Simulation summary

PBEsol run on NiPtCuAl5 (P4mm, No. 99) finished: mean atomic volume = 13.9 Å³ per atom
GFN1-xTB (tight binding) run on Ti8Ge (I4/mmm, No. 139), +1% uniaxial strain along [110] finished: mean atomic volume = 17.3 Å³ per atom
LAK run on L12 Pt3Al, -1% biaxial strain in the (111) plane finished: mean atomic volume = 15.0 Å³ per atom
rVV10 run on Mn4Co3Ni (I4/mmm, No. 139) finished: mean atomic volume = 12.0 Å³ per atom
SevenNet-0 (machine-learned potential) run on VMn2Si (P4/mmm, No. 123) finished: mean atomic volume = 11.5 Å³ per atom
SevenNet-l3i5 (machine-learned potential) run on Co4Ni3Cu (P2/m, No. 10) finished: mean atomic volume = 11.0 Å³ per atom
r²SCAN run on W3MoSi8 (Cmmm, No. 65), +3.6% biaxial strain in the (010) plane finished: mean atomic volume = 14.3 Å³ per atom
PBEsol run on Magnéli phase V8O15, +2.25% uniaxial strain along [010] finished: mean atomic volume = 9.9 Å³ per atom; vs experiment: unstrained V8O15 (P-1): volume = 9.90 Å³/atom (diffraction)
r²SCAN run on TiCo4Al3 (I4/mmm, No. 139), at 6 GPa finished: mean atomic volume = 11.4 Å³ per atom
r²SCAN run on IrNi3Ge2Si2 (Pm, No. 6) finished: mean atomic volume = 13.3 Å³ per atom
r²SCAN run on CoGe2 (P42/mnm), +2% biaxial strain in the (001) plane finished: mean atomic volume = 16.8 Å³ per atom
PBEsol run on ScRhCoSi2 (C2, No. 5), +0.5% uniaxial strain along [100] finished: mean atomic volume = 14.3 Å³ per atom
r²SCAN run on TiMoNbO6 (P-31c, No. 163) (remark: not the ground state) finished: mean atomic volume = 11.2 Å³ per atom
PET-OMat-S+D3(BJ) (machine-learned potential) run on C22H18B2 (P21/c, No. 14), at 2 GPa (remark: doubtful: it relaxed to a cell whose proportions differ from the given one's by over 8%) finished: mean atomic volume = 7.9 Å³ per atom; vs experiment: C22H18B2 (P21/c) at ambient pressure: volume = 9.31 Å³/atom (108 K, diffraction)
r²SCAN run on Y3CoGaS7 (P63, No. 173), spins alternating (0001) planes finished: mean atomic volume = 20.2 Å³ per atom
PBEsol run on TiHf2VO8 (C222, No. 21), -2% biaxial strain in the (100) plane finished: mean atomic volume = 12.2 Å³ per atom
LDA run on ZrNiPdSi2 (I-4m2) finished: mean atomic volume = 14.3 Å³ per atom
mBEEF run on SrGaTaS5 (C2/c, No. 15) finished: mean atomic volume = 23.8 Å³ per atom
PBEsol run on monoclinic HfO2 (P21/c) finished: mean atomic volume = 11.3 Å³ per atom; vs experiment: volume = 11.53 Å³/atom (diffraction)
PBEsol run on Ru3Ir2Ni2 (R-3m, No. 166) finished: mean atomic volume = 12.9 Å³ per atom
r²SCAN run on In6N4PAs (P3m1, No. 156) finished: mean atomic volume = 19.0 Å³ per atom
r2SCAN+D3(BJ) run on In2Al2STe3 (P3m1, No. 156), +1% biaxial strain in the (0001) plane finished: mean atomic volume = 31.6 Å³ per atom
r2SCAN+D3(BJ)-ATM run on NbP2 (C2/m, No. 12), +1% biaxial strain in the (001) plane finished: mean atomic volume = 16.1 Å³ per atom
mBEEF run on AuGe4 (Ccce, No. 68) finished: mean atomic volume = 18.4 Å³ per atom